Computed values

When ZnSiN₂ (R3m) is calculated with GW (G0W0@r²SCAN), the theoretical band-gap energy is 2.2 eV.

When TiTaWRu (P4mm) is calculated with GGA-PBEsol, the theoretical band-gap energy is 0.0 eV.

We ran r²SCAN+SOC on Zr₃TiBi₂As₂ (P3m1) (fixed Zr₃TiBi₂P₂ cell) and found that its theoretical band-gap energy is 0.0 eV.

In experiments on Ga2Te5 (I4/m), the smallest direct gap is 1.36 eV (film, optical absorption corrected for scattering). When Ga₂Te₅ (I4/m) is calculated with HSE, the theoretical band-gap energy is 1.6 eV.

We ran HISS on HgGaAlTe₂Se₂ (C2) and found that its theoretical band-gap energy is 2.1 eV.

When Ag₂SeO₄ (Fddd) is calculated with evGW@r²SCAN, the theoretical band-gap energy is 2.9 eV.

When ordered NaSe₀.₅S₀.₅ (P6₃mc) is calculated with HSE, the theoretical band-gap energy is 1.8 eV.

We ran HSE on TaNb2VN4 (P3m1) and found that its theoretical band-gap energy is 0.0 eV.

When La₄Lu₂O₉ (P3̄m1) is calculated with r²SCAN+D3(BJ)-ATM, the theoretical band-gap energy is 4.4 eV.

We ran HSE on NiRu₂ (P3̄m1) (fixed NiCu₂ cell) and found that its theoretical band-gap energy is 0.0 eV.

We ran DFT-LDA on Sn₂SSe₂Te (P3m1) and found that its theoretical band-gap energy is 0.0 eV.

We ran HSE on YBiSbInO₆ (R3) (at 2 GPa) and found that its theoretical band-gap energy is 4.2 eV.

As measured, ZnTe (F-43m) at ambient pressure has a band gap of 2.26 eV (bulk). When ZnTe (P6₃mc) (at 2 GPa) is calculated with HSE, the theoretical band-gap energy is 2.4 eV.

We ran r²SCAN+SOC on Ti₂Ta₂N₃ (I4/mmm) and found that its theoretical band-gap energy is 0.0 eV.

We ran HSE on Fe₄Ag₅ (I4/mmm) (fixed Fe₄Pt₅ cell) and found that its theoretical band-gap energy is 0.0 eV.

We ran HSE on MnPtCu₂ (I4/mmm) and found that its theoretical band-gap energy is 0.0 eV.

When HfNiZn₂ (F4̄3m) (fixed HfPdZn₂ cell) is calculated with GGA-PBEsol, the theoretical band-gap energy is 0.0 eV.

When Sc₂InN₃ (P3̄m1) (under uniaxial strain of +0.5% in the [0001] direction) is calculated with DD-PBE0, the theoretical band-gap energy is 1.7 eV.

When Sr₂AuCu (Fm3̄m) is calculated with HSE, the theoretical band-gap energy is 0.0 eV.

We ran r²SCAN on AlMo₅ (Cmmm) and found that its theoretical band-gap energy is 0.0 eV.

We ran HSE on Na₂TaBiO₆ (R3) ((0001) plane strained biaxially by +1.6%) and found that its theoretical band-gap energy is 2.5 eV.

We ran HSE03 on Ti2TaSn (Cmcm) and found that its theoretical band-gap energy is 0.0 eV.

We ran HSE on rhombohedral double perovskite Ba₂BiSbO₆ and found that its theoretical band-gap energy is 2.9 eV.

We ran HSE on VAg₄ (Fmmm) and found that its theoretical band-gap energy is 0.0 eV.

When V₂Ni (Fmmm) is calculated with HSEsol, the theoretical band-gap energy is 0.0 eV.

When Ti₃Si₃Mo₂Ru₄ (I4/mmm) is calculated with HSE, the theoretical band-gap energy is 0.0 eV.

We ran PBEsol0 on PbGe₃Se₂Te₂ (Cm) and found that its theoretical band-gap energy is 1.3 eV.

In experiments on unstrained NiB (Cmcm), the band gap is 0 eV (metallic, no gap). We ran HSE03 on NiB (Cmcm) (+4.5% shear strain between [010] and [100]) and found that its theoretical band-gap energy is 0.0 eV.

We ran r²SCAN+rVV10 on TiNiCuSi₂ (I4̄m2) and found that its theoretical band-gap energy is 0.0 eV.

We ran HSE on YIn₂ScO₆ (P1) (fixed La₂YScO₆ cell) and found that its theoretical band-gap energy is 3.1 eV.

When Pb₃Cd₂S₃Te₂ (R3m) is calculated with HSE, the theoretical band-gap energy is 1.1 eV.

We ran HSE on CaCuIn₂ (Cmcm) and found that its theoretical band-gap energy is 0.0 eV.